| formula | symmetry | system | theory | calculated E_g (direct) [eV] | expt. |
|---|---|---|---|---|---|
| wurtzite gallium phosphide | - | (11-20) surface, t_film = 5.8 Å | HSE06@PBE | 2.233 | GaP (P63mc): band gap = 2.19 eV (nanostructure, film, 10 K, photoluminescence excitation) |
| KBiS2 | R-3m | (11-20) surface, 10.4 Å film | PBEsol+D3(BJ) | 1.143 | bulk KBiS2 (alloy, Fm-3m): band gap = 1.23 eV (diffuse reflectance) |
| CdTe (cadmium telluride) | - | (110) surface, t_film = 9.4 Å | HSE06@PBE | 2.038 | bulk CdTe (zinc blende, F-43m): band gap = 1.47 eV (298 K) |
| 2H-zinc sulfide | - | (10-10) surface, t_film = 16.7 Å | PBE0@PBE | 4.029 | bulk ZnS (2H, P63mc): band gap = 3.91 eV (2 K, gap at Gamma) |